Simulation summary

Zr$_6$Ti$_3$VAg$_2$ (I4mm)
functional: LDA
remark: doubtful: it includes the strain energy of another functional's geometry
formation energy referenced to the P4/mmm phases of Zr$_3$Ti$_2$Ag and Zr$_3$V$_2$Ag: 15.40 meV/atom

Pt3Al (I4/mcm), Cu substituting for Al, 1 in 8
functional: r2SCAN+rVV10
density of states within about 0.4 eV of the Fermi energy: 0.598 states/eV per atom

SnGe$_8$Si$_3$ (P1), substitutional aluminum on the germanium site (AlGe) (site 6 of 8), site fraction 1/16
functional: LDA
remark: doubtful: it includes the strain energy of another functional's geometry
substitution energy E$_{sub}$: 0.46 eV

Zr$_4$NiGa (P4/mcc)
functional: PET-OMat-S (machine-learned potential)
average volume per atom: 19.4 Å³/atom

Sc$_2$Pd$_2$Ga (Immm), neutral vacancy on the palladium sublattice (VPd), 30 atoms/cell
functional: HSE06
density of states within about 0.4 eV of the Fermi energy: 0.507 states/eV per atom

Ta$_5$CdSe$_{12}$ (P31m), dopants far apart
functional: PET-MAD-S 1.6 (machine-learned potential)
remark: doubtful: it includes the strain energy of another functional's geometry
energy change ΔE on forming the pair from isolated defects: -0.295 eV

Al2B2P3As (P3m1)
functional: HSE06
calculated direct band gap: 0.995 eV

B19 WIr (Pmma)
functional: r²SCAN
average volume per atom: 15.0 Å³/atom
measured: volume = 14.78 Å³/atom (diffraction)

CoSn$_2$ (I4/mcm), substitutional copper on the cobalt site (CuCo), site fraction 1/8
functional: HSE06
substitution energy E$_{sub}$: -0.17 eV

ordered HfS$_{0.25}$Se$_{1.75}$ (Pm)
functional: r2SCAN+D3(BJ)
lattice parameter a: 6.478 Å
unit-cell parameter b: 3.741 Å
unit-cell edge length c: 12.35 Å

Cd5ZnS2Te4 (P1), neutral O interstitial, 24-atom cell
functional: r2SCAN+D4
calculated maximum gap around the Fermi energy: 1.147 eV
calculated E$_{LUMO}$ − E$_{HOMO}$: 1.147 eV

Ag$_5$Pb$_2$O$_6$ (P$\bar{3}$1m), substitutional bismuth on the silver site (BiAg) (3-fold site), site fraction 1/10
functional: r²SCAN
density of states within about 0.4 eV of the Fermi energy: 0.229 states/eV per atom

HfPdAs(10$\bar{1}$0) surface (P$\bar{6}$2m), 5.7-Å-thick slab
functional: rev-vdW-DF2
remark: doubtful: it includes the strain energy of another functional's geometry
surface energy: 1.72 J m-2

Sn$_3$Ge$_3$S$_2$Te$_4$ (Cm), substitutional antimony on the tellurium site (SbTe) (next to 5 Ge and 1 Sn), 12.5% Sb doping
functional: WC
calculated E$_{LUMO}$ − E$_{HOMO}$: 0.000 eV

Fe3Sn4 (C2/m)
functional: HISS
density of states within about 0.4 eV of the Fermi energy: 0.269 states/eV per atom
largest atomic spin magnetic moment: 2.853 Bohr magnetons

Ca$_2$MgTeS$_2$ (Immm)
functional: optB88-vdW
E$_{form}$: -1.87 eV per atom

HfAuAg (P4/nmm), neutral silver antisite on the gold site (AgAu), 24 atoms/cell
functional: HSE06
density of states within about 0.4 eV of the Fermi energy: 0.342 states/eV per atom

Ti$_2$RuNiBi$_2$ (I$\bar{4}$2d)
functional: HSE06
average volume per atom: 19.0 Å³/atom

Zr8Si (I4/mmm)
functional: PET-OMat-S (machine-learned potential)
stiffness matrix element C44: 48.42 GPa
ν (Hill average): 0.345
isotropic aggregate V$_P$: 4.630 km s⁻¹
isotropic aggregate V$_S$: 2.252 km s⁻¹
elastic-constant Debye temperature T$_D$: 270.0 K

WMo$_2$S$_5$Te, freestanding sheet
functional: r²SCAN
remark: doubtful
electron affinity χ: 3.77 eV

RuGa$_2$Al$_6$ (P31m), neutral interstitial nitrogen (N$_{\mathrm{i}}$), pure-element reservoirs, 27-atom supercell
functional: PET-OMAD-S (machine-learned potential)
formation energy: -0.83 eV

Co$_2$AuCuSn$_4$(10$\bar{1}$0) surface (P$\bar{3}$m1), 10.5-Å-thick slab
functional: optB88-vdW
density of states within about 0.2 eV of the Fermi energy: 0.748 states/eV per atom

Ti$_2$CAs(11$\bar{2}$0) surface (R$\bar{3}$m), 6.3-Å-thick slab
functional: HSE06
calculated VBM–CBM gap: 0.00 eV

Tl2ReCl2Br4 (C2/m), (110) surface, 17.2 Å film
functional: HISS
remark: not the ground state
VBM depth below vacuum: 7.23 eV

Hf$_3$TiC$_2$N$_2$ (P4/mmm), neutral titanium antisite on the hafnium site (TiHf) (next to 2 C and 4 N), 32 atoms/cell
functional: PBEsol
density of states within about 0.4 eV of the Fermi energy: 0.287 states/eV per atom

K$_3$NaZn$_2$Sn$_2$ (Pm), neutral vacancy on the sodium sublattice (VNa), 32 atoms/cell
functional: B3LYP
remark: doubtful: the k-mesh, or the interpolation on it, may be too coarse
calculated maximum gap around the Fermi energy: 0.447 eV
calculated E$_{LUMO}$ − E$_{HOMO}$: 0.447 eV
net spin magnetisation per cell: 1 Bohr magnetons

Co(0001) surface (P6/mmm), 11.2-Å-thick slab
functional: optPBE-vdW
density of states within about 0.2 eV of the Fermi energy: 1.150 states/eV per atom
spin polarization around the Fermi energy: -74.98 %
largest atomic spin magnetic moment: 1.727 Bohr magnetons

Nb$_3$Mo$_9$S$_6$AsSe$_{17}$ (P31m)
functional: rVV10
density of states within about 0.4 eV of the Fermi energy: 0.365 states/eV per atom

LaNb$_2$Al$_4$(100) surface (I4/mmm), 14.0-Å-thick slab
functional: HSE03
remark: doubtful: it includes the strain energy of another functional's geometry
surface energy: 1.63 J m-2

Ca$_2$Hg$_2$Zn$_3$S$_7$ (Cm)
functional: MACE-MPA-0 (machine-learned potential)
bulk modulus B$_0$: 48 GPa

Sr$_2$P (Fd$\bar{3}$m)
functional: r2SCAN+SOC
remark: doubtful: it includes the strain energy of another functional's geometry
E$_{form}$: -1.04 eV per atom

TaNbSi$_2$P$_2$ (P4mm), neutral vacancy on the tantalum sublattice (VTa), pure-element reservoirs, 24-atom supercell
functional: PET-MAD-S 1.6 (machine-learned potential)
formation energy: 4.06 eV